DFT results

DFT-HSE06 predicts that AgCaP in #194 has a cell volume per atom of 21.0 Å³ per atom. Measurements on AgCaP (P-62m) find a volume of 19.93 Å³/atom (diffraction). DFT-PBEsol gives Ta₃W in #71 an intrinsic resistivity at 300 K of 10.7 μΩ-cm.